Ti2Li (I4/mmm) by PBE -> resistivity times mean free path, ρλ (in the basal plane) 16.70 10⁻¹⁶ Ω m², resistivity times mean free path, ρλ (along c) 13.01 10⁻¹⁶ Ω m²
hcp Y (P6₃/mmc, hexagonal), at a pressure of 2 GPa by PBEsol -> elastic Debye temperature 248.7 K; vs experiment: Y (P63/mmc) at ambient pressure: Debye temperature 256 K (low temperature)
NbSe (Pm3̄m, cubic) by LDA -> density of states within about 0.2 eV of the Fermi level 0.531 states/eV per atom
MgZnSe₂ (P3m1, trigonal) by revTPSS -> calculated smallest direct gap 1.869 eV
SnHfO₄ (Cmmm, orthorhombic) by PBEsol -> volume 12.3 Å³/atom
NbWCo₆ (P6̄m2, hexagonal) by r2SCAN -> volume 11.4 Å³/atom
TaAgCo₂ (P4/mmm, tetragonal), fixed TaRuCo₂ cell by PBEsol (remark: doubtful) -> density of states within about 0.2 eV of the Fermi level 0.289 states/eV per atom
Y₃AgIr₂ (P3̄m1, trigonal) by revTPSS -> density of states within about 0.4 eV of the Fermi level 0.462 states/eV per atom
wurtzite GaN (P63mc), -0.75% biaxial strain in the (0001) plane by PBEsol -> lattice constant a 3.158 Å, lattice constant c 5.202 Å, density 6.191 g/cm³, mean distance to the nearest neighbour 1.936 Å, shortest distance from Ga to its first shell of neighbours 1.936 Å, longest distance from Ga to its first shell of neighbours 1.949 Å; vs experiment: unstrained GaN (P63mc): a = 3.19 Å (300 K), density 6.1 g/cm³ (298 K)
Al, ε_biax = -0.75% in the (001) plane by PBE+D4 (remark: doubtful: the k-mesh, or the interpolation on it, may be too coarse) -> volume 15.6 Å³/atom; vs experiment: unstrained Al (Fm-3m): volume 16.41 Å³/atom (diffraction)
RbS₃Cl (R3m, rhombohedral) by PBEsol (remark: without LO-TO splitting) -> highest zone-center phonon frequency 527 cm-1
Ag₂InAu (P4/mmm, tetragonal) by LDA -> density of states within about 0.2 eV of the Fermi level 0.274 states/eV per atom, mean Fermi velocity 12.23 10⁵ m/s